DFT results

When NbWMoSi6 (Fmm2) is calculated with DFT-PBEsol, the volume is 13.7 Å³ per atom.
When CdZnTe2 (Pmn2_1) is calculated with DFT (r2SCAN), the volume is 31.8 Å³ per atom.
We ran PET-OMAD-S (machine-learned potential) on Mg2CdO3 (C2/m) (+1.5% biaxial strain in the (100) plane) and found that its volume is 10.8 Å³ per atom.
We ran SevenNet-0 (machine-learned potential) on Cr2SbTe (P-6m2) (+1.2% biaxial strain in the (0001) plane) and found that its volume is 21.9 Å³ per atom.
We ran DFT-PBEsol on Mn3Ni (Pm-3m) (remark: doubtful) and found that its volume is 10.3 Å³ per atom.
We ran PET-OMat-S (machine-learned potential) on LiScTe2 (R-3m) and found that its volume is 26.2 Å³ per atom.
We ran DFT (r2SCAN) on SnSiGe (Cm) (-0.8% biaxial strain in the (100) plane) and found that its volume is 25.2 Å³ per atom.
When AgCuN (P6_3/mmc) is calculated with DFT-PBEsol, the volume is 12.5 Å³ per atom.
In the lab, unstrained CuPt7 (Fm-3m) shows a volume of 14.77 Å³/atom (diffraction). When CuPt7 (Fm-3m) (-1% uniaxial strain along [110]) is calculated with EAM (force field), the volume is 14.4 Å³ per atom.
When CuPt-ordered InAlP2 (R3m) (+2.25% uniaxial strain along [11-20]) is calculated with GFN1-xTB (tight binding), the volume is 24.0 Å³ per atom.
We ran rev-vdW-DF2 on AgSbNCl (R3m) and found that its volume is 18.6 Å³ per atom.
When MgZnO2 (R3m) (+2.4% biaxial strain in the (0001) plane) is calculated with revPBE+D3, the volume is 12.8 Å³ per atom.